Calculated properties

SevenNet-l3i5+D3(BJ) (machine-learned potential) gives ordered Ba$_{0.75}$Sr$_{0.25}$FCl (I4mm) a cell volume per atom of 23 A^3/atom. PET-OMat-S (machine-learned potential) predicts that the (001) surface of ZnSb2 (Pa-3) (13.1 Å film) has a γ$_{surf}$ of 0.2 J/m². HSE03 predicts that a tellurium-for-iodine substitution in ordered Rb$_{0.75}$Cs$_{0.25}$Cl$_{0.75}$I$_{0.25}$ (Pm-3m) (1 in 4) has a calculated largest gap near E$_F$ of 3.119 eV, a calculated energy gap between occupied and unoccupied states of 0.975 eV, a M$_{tot}$ per cell of 1 Bohr magnetons and a largest single-site spin moment (m$_{max}$) of 0.467 Bohr magnetons. SevenNet-0 (machine-learned potential) gives MgZnCd$_4$O$_6$ (Cm) an isotropic aggregate V$_S$ of 2.058 km s⁻¹ and a θ$_D$ from the mean sound velocity of 278.8 K. PBEsol gives GaAl$_5$N$_6$ (Cm) a calculated largest gap near E$_F$ of 3.452 eV and a calculated energy gap between occupied and unoccupied states of 3.452 eV. PBEsol predicts that the (11-20) surface of GaAlP2 (P3m1) (7.8 Å film) (remark: doubtful: it includes the strain energy of another functional's geometry) has a γ$_{surf}$ of 0.9 J/m². PBE predicts that the B2 TiOs (110) surface (Pm-3m) (6.5 Å film) has a vacuum work function of 4.6 eV. LDA gives PbCdTe2 (R-3m) (remark: doubtful) an average DOS within approximately ±0.4 eV of the Fermi level of 0.172 states/eV per atom. PBEsol predicts that a neutral magnesium-site vacancy (4-fold site) in Mg$_3$H$_2$Cl$_4$ (I4/mmm) (36-atom cell, from the pure elements) has a ΔE$_f$ of 6.1 eV. PBE predicts that the GaAl$_5$P$_2$As$_4$ (010) surface (Cm) (6.0 Å film) has an ionization energy of 5.3 eV. HSE06@PBE predicts that the (010) surface of SnGe2Te3 (Cm) (4.3 Å film) has a calculated minimum direct band gap of 1.130 eV. LDA gives a neutral hafnium-site vacancy (site 3 of 3) in ordered Hf$_{0.5}$Ti$_{0.5}$N (P1) (24-atom cell) an average DOS within approximately ±0.4 eV of the Fermi level of 0.336 states/eV per atom. PBE+D3(BJ) gives CuAlI$_4$ (C2/m) a mean interlayer distance of 6.639 Å. PBE predicts that the C11b NbSi$_2$ (001) surface (12.3 Å film) (remark: doubtful: it includes the strain energy of another functional's geometry) has a γ$_{surf}$ of 1.8 J/m². PBEsol gives a neutral aluminum-site vacancy (site 1 of 3) in Ga$_4$Al$_3$As$_7$ (Cm) (42-atom cell) (remark: doubtful) a M$_{tot}$ per cell of 1 Bohr magnetons. HSE06 predicts that a sheet of Bi2Te3 (R-3m) (1 layer) has a calculated E$_g$ of 1.5 eV. As measured, Bi2Te3 (rhombohedral tetradymite, R-3m) has a band gap of 0.14 eV (film, 10 layers, 300 K, ARPES).